r2SCAN gives Hf$_2$Nb$_3$C$_2$N$_3$ [C2/m] a shortest interatomic distance of 2.172 Å. HSE12 gives Sc$_2$InAlN$_4$ [P4/mmm] a computed E$_{gap}$ of 2.39 eV. MS0 gives TaPt [Pmma] (remark: doubtful: it includes the strain energy of another functional's geometry) an E$_{form}$ of -0.71 eV per atom. PBEsol predicts that a (110) film of Pd4AuCu (about 12 Å thick, with Cd for the outermost Au) has a work function φ of 5.00 eV. PBEsol predicts that neutral antisite gallium on the aluminum sublattice (GaAl) (site 5 of 5) in Ga$_2$Al$_5$PAs$_6$ [Cm] (28-atom cell, from the pure elements) has a formation enthalpy of 0.26 eV. PBEsol predicts that a neutral fluorine monovacancy (VF) (7-fold site) in SrAg$_6$F$_8$ [R-3] (30-atom cell) has a computed max. energy gap near E$_F$ of 0.989 eV and a computed occupied-unoccupied gap of 0.000 eV. r2SCAN+rVV10 gives a Co$_5$NiAl$_6$(100) slab [P2/m] (6.0 Å film) (remark: doubtful: it includes the strain energy of another functional's geometry) a surface energy γ of 2.55 J m-2. PET-OMAD-S (machine-learned potential) predicts that LiCu$_2$SbS$_4$ [Pc] has a Hill shear modulus of 19.66 GPa, a Young's modulus E in the Hill approximation of 52.63 GPa, a largest normal-mode wavenumber at the simulation cell's Brillouin-zone center of 387.5 1/cm, an alloy formation enthalpy from the Pmn21 parent compounds Cu$_3$SbS$_4$ and Li$_3$SbS$_4$ of 8.212 meV atom⁻¹, a Poisson's ratio from the Hill-averaged bulk and shear moduli of 0.339 and a longitudinal sound speed in the polycrystalline material of 4.453 km/s. PBEsol+D3(BJ) predicts that the (010) surface of Cd4HgS4Se [Imm2] (4.2 Å film) has a valence band maximum below the vacuum level of 5.57 eV. DD-r2SCANH predicts that rhombohedral Bi$_2$Se$_3$ [R-3m] has a computed max. energy gap near E$_F$ of 0.914 eV and a computed occupied-unoccupied gap of 0.914 eV. When it is measured, the band gap is 0.2 eV (trigonal layered, optical measurement). r2SCAN+D3(BJ) gives As$_4$Se$_3$SBr$_4$ [Cm] a harmonic mean of the directional hole effective masses of 1.131 m_0 and an alloy formation enthalpy from the P21/m parent compounds AsSBr and AsSeBr of 1.366 meV atom⁻¹. PBEsol gives a ZrTi$_4$Ir(100) slab [C2/m] (4.0 Å film) a work function φ of 3.78 eV. HSE06 gives Fr$_3$KBr$_4$ [Cmmm] a Hill shear modulus of 5.40 GPa, a Young's modulus E in the Hill approximation of 13.94 GPa, a Poisson's ratio from the Hill-averaged bulk and shear moduli of 0.291, a longitudinal sound speed in the polycrystalline material of 2.047 km/s, a v$_t$ (polycrystal) of 1.111 km/s and a Θ$_D$ (elastic) of 101.0 K. r2SCAN predicts that an YIrGe(010) slab [Pnma] (6.4 Å film) has a work function φ of 3.87 eV. r2SCAN gives a MgGa(100) slab [Cmcm] (9.8 Å film) a mean nearest-neighbor separation of 2.624 Å, a z$_{max}$ − z$_{min}$ of the slab's atomic positions of 8.150 Å and a shortest interatomic distance of 2.512 Å. vdW-DF-C09 gives a nanosheet of Mg$_2$MnI$_6$ a valence band maximum below the vacuum level of 5.90 eV.